Simulation summary

DFT-PBEsol run on MnPdGe (space group P-62m) finished: mean atomic volume = 14.2 Å³/atom; vs experiment: volume 15.17 Å³/atom (diffraction)
MACE-MPA-0 (machine-learned potential) run on ordered Al0.375In0.125Ga0.5As (space group R3m) finished: mean atomic volume = 24.3 Å³/atom
DFT-PBE run on EuGe2-type CaSi2 finished: mean atomic volume = 21.6 Å³/atom; vs experiment: volume 22.25 Å³/atom (diffraction)
DFT-PBE run on Bi1 O3 Y1 (space group P3m1) finished: mean atomic volume = 14.9 Å³/atom
DFT-PBEsol run on Ta2Nb2CN3 (space group C2/m) finished: mean atomic volume = 10.5 Å³/atom
DFT-PBE run on Au (space group Fm-3m) finished: mean atomic volume = 17.9 Å³/atom; vs experiment: volume 16.88 Å³/atom (293 K, diffraction)
DFT-r2SCAN run on Cd3Ag3In2 (space group Fmmm) finished: mean atomic volume = 20.2 Å³/atom
DFT-PBEsol run on orthorhombic CsPbBr3 (space group Pnma) finished: mean atomic volume = 36.7 Å³/atom; vs experiment: volume 39.83 Å³/atom (diffraction)